First-principles data

Calculations on trigonal ordered Ta₀.₅Nb₀.₅P (space group P3̄m1) with SevenNet-0 (machine-learned potential) yield a volume of 16.1 Å³ per atom. With DFT-PBEsol, we obtain for L10 CoPt (space group P4/mmm) (spins ferromagnetic) a volume of 12.9 Å³ per atom. When CoPt (P4/mmm) is measured, the volume is 13.34 Å³/atom (diffraction). With r2SCAN+rVV10, we obtain for α-nickel(II) sulfide (space group P6₃/mmc) a volume of 13.0 Å³ per atom. In the lab, it shows a volume of 13.60 Å³/atom (diffraction). Calculations on ε-dititanium nitride (-1.6% equibiaxial strain in (001)) with DFT-PBE yield a volume of 12.1 Å³ per atom. Experimentally, unstrained Ti2N (P42/mnm) has a volume of 12.37 Å³/atom (diffraction). With PET-OMat-S (machine-learned potential), we obtain for monoclinic Cr1 O8 V3 (space group C2/m) a volume of 10.3 Å³ per atom. With DFT (LDA), we obtain for NiCrO4 (space group Cmcm) a volume of 10.5 Å³ per atom. Experimentally, it has a volume of 11.51 Å³/atom (diffraction). With DFT (LDA), we obtain for Ti2CN (space group P4/mmm) a volume of 9.4 Å³ per atom. Calculations on tetragonal Ga2 N1 P1 (space group P4̄m2) (-2.4% strain applied along the [100] axis) with PET-MAD-S 1.6 (machine-learned potential) yield a volume of 15.3 Å³ per atom. Calculations on tetragonal C1 N1 Nb1 Zr1 (space group P4mm) (+1.5% strain applied along the [001] axis) with MACE-MPA-0 (machine-learned potential) yield a volume of 12.0 Å³ per atom. With MACE-MPA-0 (machine-learned potential), we obtain for orthorhombic Ba1 O6 Ru2 Sr1 (space group Amm2) a volume of 13.2 Å³ per atom. Calculations on orthorhombic Cu6 Ti1 W1 (space group Pmm2) with DFT-PBEsol yield a volume of 12.5 Å³ per atom. Calculations on cubic Ni1 Pd1 (space group Pm3̄m) (under 1.5 GPa pressure) with DFT-PBE yield a volume of 13.2 Å³ per atom. Calculations on zinc metasilicate ilmenite (-1.5% strain applied along the [11̄00] axis) with MACE-MPA-0 (machine-learned potential) yield a volume of 9.3 Å³ per atom. In experiments on unstrained ZnSiO3 (C2/c), the volume is 11.05 Å³/atom (diffraction). Calculations on alpha-germanium telluride (space group R3m) with DFT-PBE yield a volume of 28.2 Å³ per atom. Experiment gives GeTe (Fm-3m) a volume of 26.81 Å³/atom (diffraction). With PET-MAD-S 1.6 (machine-learned potential), we obtain for monoclinic Cs2 F2 Ga1 H4 Li1 (space group C2/m) (-1% strain applied along the [001] axis) a volume of 16.6 Å³ per atom. With MEAM (force field), we obtain for 27R-silicon carbide (space group R3m) (+3% strain applied along the [0001] axis) a volume of 10.6 Å³ per atom. Measurements on unstrained SiC (27-layer polytype, R3m) find a volume of 10.34 Å³/atom (diffraction).